Mg2ZnS3 [Cmc21] by DFT (r2SCAN) => calculated energy gap 3.70 eV
tetragonal Cu6InGe [No. 123] by DFT (r2SCAN) => calculated energy gap 0.00 eV
triclinic Na11Sb3S16 [No. 1] by hybrid DFT (HSE06) => calculated energy gap 2.87 eV
orthorhombic CuBS2 [No. 26] by r2SCAN+rVV10 => calculated energy gap 1.54 eV; vs experiment: CuBS2 (I-42d): optical gap = 3.61 eV (at an unstated temperature, by diffuse reflectance, on a powder)
triclinic La10Bi8O27 [No. 1] by hybrid DFT (HSE06) => calculated energy gap 2.31 eV
monoclinic Ba8Pd2Au3 [No. 12] by r2SCAN+rVV10 => calculated energy gap 0.00 eV
tetragonal CsTlLa2Th2Ti2O12 [No. 99] by DFT (r2SCAN) => calculated energy gap 1.55 eV
monoclinic Na6VO4(O2)2 [No. 11] by hybrid DFT (HSE06) => calculated energy gap 1.06 eV
MgSi4C4O [R3m] by r2SCAN+rVV10 => calculated energy gap 2.55 eV
Ba3BN3 [P4/mmm] by hybrid DFT (HSE06) => calculated energy gap 1.38 eV
monoclinic CaBiMn2GaO8 [No. 11] by r2SCAN+rVV10 => calculated energy gap 2.04 eV
rhombohedral WP8O12 [No. 166] by DFT (r2SCAN) => calculated energy gap 2.77 eV
Ba2WO5 [Pnma] by hybrid DFT (HSE06) => calculated energy gap 4.36 eV; vs experiment: band gap = 3.9 eV (powder, UV-vis diffuse reflectance)
monoclinic NaAlSi2N4 [No. 7] by hybrid DFT (HSE06) => calculated energy gap 4.81 eV
orthorhombic Li6AcSb3 [No. 71] by G0W0 with spin-orbit coupling => calculated energy gap 1.20 eV
rhombohedral CaPb2MgO6 [No. 146] by hybrid DFT (HSE06) => calculated energy gap 2.45 eV
orthorhombic SrNb2O6 [No. 60] by hybrid DFT (HSE06) => calculated energy gap 5.48 eV; vs experiment: SrNb2O6 (P21/c): band gap = 4.18 eV (powder, UV-vis diffuse reflectance absorption edge)
BiAsO3 [P21/m] by G0W0 with spin-orbit coupling => calculated energy gap 3.21 eV
monoclinic LaScSi2B2O10 [No. 7] by DFT (r2SCAN) => calculated energy gap 4.80 eV
orthorhombic La2TiO5 by r2SCAN+U => calculated energy gap 4.00 eV
NaCa3Al9Te16 [P1] by hybrid DFT (HSE06) => calculated energy gap 1.98 eV
hexagonal CaBe3O4 [No. 190] by DFT (r2SCAN) => calculated energy gap 4.44 eV
orthorhombic Sc4HfSiO4(AsO4)4 [No. 74] by G0W0 with spin-orbit coupling => calculated energy gap 6.35 eV
LiBaAs [P63/mmc] by hybrid DFT (HSE06) => calculated energy gap 1.54 eV